Task: estimate the GW (G0W0 from PBE) result for hexagonal MgGa<sub>2</sub>SiO<sub>6</sub> in P-6m2, hexagonal (at a pressure of 4.5 GPa).
Answer: calculated minimum direct energy gap 2.488 eV

Task: estimate the HSE06@PBE result for tetragonal HfSn<sub>3</sub>O<sub>8</sub> in I-42m, tetragonal.
Answer: calculated minimum direct energy gap 3.635 eV

Q: What does r2SCAN give for rhombohedral RbLuO<sub>2</sub> in R-3m, rhombohedral?
A: The calculated minimum direct energy gap is 4.093 eV.

Q: What does r2SCAN give for cesium silver antimony bromide double perovskite (-3% (001) biaxial strain)?
A: The calculated minimum direct energy gap is 2.131 eV.

Task: estimate the HSE06@PBE result for rhombohedral Pb<sub>3</sub>P<sub>2</sub>O<sub>8</sub> (+3% (11-20) biaxial strain).
Answer: calculated minimum direct energy gap 4.685 eV

Q: What does HSE06 give for hexagonal HfSiC<sub>2</sub> in P6<sub>3</sub>mc, hexagonal?
A: The calculated minimum direct energy gap is 1.744 eV.

Task: estimate the HSE06@PBE result for zinc-blende cadmium telluride (-1.5% [111] uniaxial strain).
Answer: calculated minimum direct energy gap 1.216 eV
In the lab, unstrained CdTe (zincblende, F-43m) shows a band gap of 1.43 eV (298 K).

Q: What does HSE06@PBE give for Ga3AlAs4 in P-4m2?
A: The calculated minimum direct energy gap is 1.565 eV.
As measured, Ga0.75Al0.25As (alloy, F-43m) has a band gap of 1.81 eV (film, 300 K, direct, reflectivity).

Task: estimate the WC result for tetragonal NaLiCl<sub>2</sub> in P4/mmm, tetragonal (-1.5% (001) biaxial strain).
Answer: calculated minimum direct energy gap 5.462 eV

Q: What does PBE give for tetragonal zirconium dioxide in P4<sub>2</sub>/nmc, tetragonal (under biaxial strain of +2% in the (001) plane, other dimensions fixed)?
A: The calculated minimum direct energy gap is 3.830 eV.
Measurements on ZrO2 (tetragonal, P42/nmc) find a smallest direct gap of 5.87 eV (film, nanostructure, 5 nm layers in Al2O3 nanolaminate, Al2O3 absorption subtracted, optical transmission and reflection).

Task: estimate the PW91 result for monoclinic K<sub>2</sub>Hg<sub>3</sub>Ge<sub>2</sub>S<sub>8</sub> in C2, monoclinic ([001]–[010] shear strain: +1.12%).
Answer: calculated minimum direct energy gap 2.005 eV

Q: What does GFN1-xTB (tight binding) give for 2H-molybdenum disulphide (at a pressure of 0.5 GPa) (remark: doubtful: it relaxed to a cell whose proportions differ from the given one's by over 8%)?
A: The calculated minimum direct energy gap is 1.359 eV.

Task: estimate the PBE result for orthorhombic Rb<sub>2</sub>As<sub>3</sub> in Fmmm, orthorhombic.
Answer: calculated minimum direct energy gap 0.422 eV

Q: What does HSE06@PBE give for trigonal Al<sub>4</sub>SeS<sub>3</sub> in P3m1, trigonal (lattice fixed to that of Ga<sub>4</sub>SeS<sub>3</sub>)?
A: The calculated minimum direct energy gap is 3.076 eV.

Task: estimate the HSE03 result for YGaAl2N4 in P3m1 (on the lattice of InGaAl2N4).
Answer: calculated minimum direct energy gap 3.453 eV

Q: What does AM05 give for tetragonal KLaTi<sub>2</sub>O<sub>6</sub> in P4/mmm, tetragonal (under biaxial strain of -2.4% in the (001) plane, other dimensions fixed)?
A: The calculated minimum direct energy gap is 2.082 eV.

Task: estimate the PBEsol+D3(BJ) result for monoclinic MgCd<sub>2</sub>ZnTe<sub>4</sub> in Cm, monoclinic (-2% (001) biaxial strain).
Answer: calculated minimum direct energy gap 0.907 eV

Q: What does AM05 give for tetragonal PZT 50/50 in P4/mmm, tetragonal (lattice fixed to that of Ca<sub>2</sub>ZrTiO<sub>6</sub>)?
A: The calculated minimum direct energy gap is 1.647 eV.

Task: estimate the GW (G0W0 from LDA) result for rock-salt silver(I) bromide (+0.5% (111) biaxial strain).
Answer: calculated minimum direct energy gap 3.872 eV
As measured, unstrained AgBr (phase not stated) has a smallest direct gap of 4.44 eV (4.2 K, exciton peak plus binding energy, optical absorption).

Task: estimate the LDA result for trigonal Se in P3221 (+2% biaxial strain in the (11-20) plane).
Answer: calculated minimum direct energy gap 0.246 eV
Measurements on unstrained Se (P3221) find a smallest direct gap of 1.95 eV (at an unstated temperature).

Q: What does HSE06@PBE give for a sheet of SrBiS2F?
A: The calculated minimum direct energy gap is 1.155 eV.

Q: What does PBEsol give for tetragonal Ge<sub>3</sub>Si in P-4m2, tetragonal?
A: The calculated minimum direct energy gap is 0.595 eV.

Task: estimate the HSE06 result for trigonal In<sub>2</sub>Ge<sub>2</sub>O<sub>5</sub> in P-3m1, trigonal.
Answer: calculated minimum direct energy gap 1.229 eV

Task: estimate the PBE+D3(BJ) result for orthorhombic AlB<sub>3</sub>P<sub>4</sub> in Pmm2, orthorhombic.
Answer: calculated minimum direct energy gap 0.694 eV

Task: estimate the r²SCAN+D3(BJ) result for trigonal Hf<sub>2</sub>ZrS<sub>6</sub> in P-3m1, trigonal.
Answer: calculated minimum direct energy gap 1.851 eV

Q: What does PBEsol give for HfZrTi2O8 in Pm (+4.5% shear strain between [100] and [010])?
A: The calculated minimum direct energy gap is 3.432 eV.

Q: What does PBE+D3(BJ) give for γ-Si3N4 in Fd-3m?
A: The calculated minimum direct energy gap is 3.339 eV.
When Si3N4 (Fd-3m) is measured, the band gap is 4.8 eV (cubic spinel, powder, soft X-ray absorption and emission spectroscopy).

Q: What does PBE0 give for CuAu-ordered Ga<sub>2</sub>AsSb (under biaxial strain of +2.4% in the (001) plane, other dimensions fixed) (remark: doubtful: the run may have ended in a false, metastable or unconverged electronic or spin state)?
A: The calculated minimum direct energy gap is 0.379 eV.
In experiments on unstrained GaAs0.5Sb0.5 (alloy, F-43m), the band gap is 0.81 eV.

Q: What does GW (G0W0 from PBE) give for CuAu-ordered GaAlN<sub>2</sub> in P-4m2, tetragonal?
A: The calculated minimum direct energy gap is 4.086 eV.

Q: What does PBE give for wurtzite beryllia?
A: The calculated minimum direct energy gap is 7.428 eV.
In experiments on BeO (P63mc), the band gap is 10.4 eV.

Task: estimate the HSEsol result for TiHf2O6 in C222 (+3.6% shear strain between [100] and [010]).
Answer: calculated minimum direct energy gap 6.114 eV

Q: What does HSE06@PBE give for rhombohedral Al<sub>2</sub>PAs in R3m, rhombohedral (under biaxial strain of +1% in the (0001) plane, other dimensions fixed)?
A: The calculated minimum direct energy gap is 2.871 eV.